{"compound": "monoclinic CaSi2O5", "method": "r²SCAN+D4", "V/N [Å^3/atom]": 10.0, "experiment": "volume = 10.00 Å³/atom (diffraction)"}
{"compound": "Ba2HgS5", "space_group": "Pnma", "system": "on the r2SCAN+rVV10 structure", "method": "mBJ", "calculated band-gap energy [eV]": 2.52}
{"compound": "1T-germanium(II) iodide", "method": "r²SCAN+D4", "a-axis lattice constant [Å]": 4.241, "lattice constant c [Å]": 6.979, "experiment": "a = 4.245 Å (CdI2 type)"}
{"compound": "Bi12SiO20", "space_group": "I23", "method": "PBEsol", "isotropic shear modulus [GPa]": 33.4, "isotropic modulus of elasticity E [GPa]": 85.1, "ν_iso": 0.274, "c11 [GPa]": 127, "c12 [GPa]": 30.5, "c13 [GPa]": 30.5, "experiment": "shear modulus = 33 GPa, Young's modulus = 84 GPa, Poisson's ratio = 0.28, C11 = 129 GPa (sillenite), C12 = 28 GPa (295 K)"}
{"compound": "Ba4Cu3Ge20", "space_group": "Pm-3n", "method": "SCAN", "heat of formation [eV atom⁻¹]": -0.34}
{"compound": "BaAl4Se7", "space_group": "Pc", "method": "PBEsol", "calculated direct gap Eg^dir [eV]": 2.47}
{"compound": "antifluorite disodium selenide", "method": "HSE06", "a-axis lattice constant [Å]": 6.795, "experiment": "a = 6.823 Å (antifluorite)"}
{"compound": "2H-tungsten(IV) selenide", "method": "PET-OMat, harmonic, on a structure that the potential relaxed and DFT didn't", "remark": "without LO-TO splitting", "highest-frequency Γ mode without LO–TO splitting [cm-1]": 299, "experiment": "highest zone-centre phonon = 310 cm⁻¹ (resonant Raman scattering)"}